alpha-germanium selenide, freestanding sheet, 2 ML | LDA | E$_{vac}$ − E$_{CBM}$ 4.00 eV; vs experimental value: GeSe (Pnma): electron affinity 4.27 eV (ionisation energy less the band gap)
NbN (niobium nitride) [I4$_1$md], (1 1 0) slab, 7.2 Å thick film | PBE | E$_{vac}$ − E$_{CBM}$ 2.67 eV
monoclinic hafnium oxide (0 0 1) surface, 7.8 Å thick film | optB88-vdW | E$_{vac}$ − E$_{CBM}$ 3.38 eV; vs experimental value: HfO2 (phase not stated): electron affinity 2.7 eV
HfZrS2Se2 [Cm], sheet, 1 layer | PBE+D3(BJ) | E$_{vac}$ − E$_{CBM}$ 5.15 eV
SrAs2O6 [P-31m], (11-20) surface, 9.8 Å film | PBE | E$_{vac}$ − E$_{CBM}$ 4.84 eV
TiNiCl$_6$ [R3], freestanding sheet, 1-layer | PBE+D3(BJ) | E$_{vac}$ − E$_{CBM}$ 5.59 eV
In$_2$NP (11$\bar{2}$0) surface [P3m1], 5.8 Å thick film | HSE06 | E$_{vac}$ − E$_{CBM}$ 4.41 eV
diamond-cubic Ge [Fd-3m], (001) surface, 13.0 Å film, hydrogen-capped | PBEsol | E$_{vac}$ − E$_{CBM}$ 3.93 eV